Calculated properties

Heusler Co<sub>2</sub>TiGa
functional: r²SCAN
a-axis lattice constant: 5.817 Å
experimental value: a = 5.844 Å (diffraction)

rock-salt YS (Fm-3m)
functional: DFT-LDA
bulk modulus K: 111 GPa
experimental value: bulk modulus = 93 GPa

Li2 O6 Te1 W1 (P2<sub>1</sub>/c, No. 14), structure relaxed at the r²SCAN level
functional: PBEsol-1/2
theoretical minimum direct energy gap: 4.50 eV

titanite-type CaSi<sub>2</sub>O<sub>5</sub>
functional: RPBE
a-axis lattice constant: 6.520 Å
unit-cell parameter b: 8.524 Å
c lattice constant: 6.697 Å
β angle: 113.85 deg
experimental value: a = 6.342 Å (single crystal, single-crystal X-ray diffraction at room pressure, on the paper's own axes)

K2 O5 Si2 (Cc, No. 9)
functional: vdW-DF3-opt2
formation energy from the elements: -2.66 eV atom⁻¹
experimental value: formation enthalpy = -2508.7 kJ/mol (monoclinic, 298 K)

pseudo-hollandite TlCr<sub>5</sub>Se<sub>8</sub>
functional: vdW-DF2
spin magnetic moment of Cr: 2.90 μB

eta-AuSn4 (Ccce)
functional: revPBE
formation energy from the elements: -0.05 eV atom⁻¹
experimental value: AuSn4 (phase not stated): formation enthalpy = -9.25 kcal/mol, or -0.0802 eV/atom (298.15 K)

CaMn<sub>2</sub>O<sub>4</sub> marokite
functional: HSE
theoretical E<sub>gap</sub>: 3.90 eV

sylvite (KCl)
functional: rev-vdW-DF2
volume per atom: 30.7 Å3/atom
experimental value: volume = 30.94 Å³/atom (diffraction)

ZnGa<sub>2</sub>O<sub>4</sub> spinel
functional: r2SCAN+rVV10
remark: the highest polar mode's
ω<sub>TO</sub>(Γ): 566 cm^-1

Co2 Si1 (Pnma, No. 62)
functional: revPBE
formation energy from the elements: -0.41 eV atom⁻¹
experimental value: formation enthalpy = -27.6 kcal/mol (298 K, listed as formation energy)

tetragonal BaTiO<sub>3</sub> (P4mm, No. 99)
functional: optB88-vdW
a-axis lattice constant: 3.988 Å
c lattice constant: 4.105 Å
experimental value: a = 3.99 Å

Ca1 F2 (Fm-3m, No. 225)
functional: HSE06+D3
theoretical E<sub>gap</sub>: 9.53 eV
experimental value: band gap = 12.0 eV (fluorite)

Ba1 O9 Te4 (C2/c, No. 15)
functional: HSE
clamped-ion dielectric permittivity ε(∞): 3.76

Ba2CuTeO6 (C2/m)
functional: vdW-DF-cx
formation energy from the elements: -1.92 eV atom⁻¹

Br1 In1 (Cmcm, No. 63)
functional: r²SCAN
volume per atom: 32.5 Å3/atom
experimental value: volume = 32.67 Å³/atom (diffraction)

Cl7 Nb3 Se5 (P2<sub>1</sub>/m, No. 11)
functional: optB88-vdW
a-axis lattice constant: 7.627 Å
unit-cell parameter b: 12.735 Å
c lattice constant: 8.100 Å
β angle: 106.73 deg

S3 Ta1 Tl1 (Pnma, No. 62)
functional: r2SCAN+D3
volume per atom: 23.0 Å3/atom
experimental value: volume = 22.97 Å³/atom (diffraction)

NaCl-type LaTe
functional: GGA-PBE
C<sub>33</sub>: 139 GPa
C<sub>44</sub>: 8.3 GPa
C<sub>66</sub>: 8.3 GPa

CrF2 (P21/c)
functional: LAK
volume per atom: 13.2 Å3/atom
experimental value: volume = 12.96 Å³/atom (diffraction)

Nb2AlC MAX phase (P63/mmc)
functional: r²SCAN
θ<sub>Debye</sub>: 583 K
experimental value: Debye temperature = 577 K (polycrystal, from elastic constants, ultrasonic speeds of sound)

cubic perovskite KCoF<sub>3</sub>
functional: r2SCAN0
a-axis lattice constant: 4.042 Å
experimental value: a = 4.071 Å (diffraction)

fluorite ThO<sub>2</sub>
functional: vdW-DF2
polycrystalline shear modulus G: 80.3 GPa
E (polycrystalline average): 208 GPa
orientation-averaged Poisson's ratio: 0.297
C<sub>11</sub>: 324 GPa
C<sub>12</sub>: 94.3 GPa
C<sub>13</sub>: 94.3 GPa
experimental value: shear modulus = 97.2 GPa (single crystal, 298 K, Voigt-Reuss-Hill average of ultrasonic single-crystal constants), Young's modulus = 240 GPa (cubic), Poisson's ratio = 0.297 (polycrystal, 298 K, resonance), C11 = 367 GPa (cubic, single crystal, 298 K), C12 = 111.6 GPa (fluorite, single crystal, 300 K, time-domain Brillouin scattering)

GdNi (Cmcm)
functional: r2SCAN+rVV10
spin magnetic moment of Gd: 7.15 μB
spin magnetic moment of Ni: 0.16 μB
experimental value: ordered moment = 0.11 μB (orthorhombic CrB type, for Ni, 25 K, Ni L2)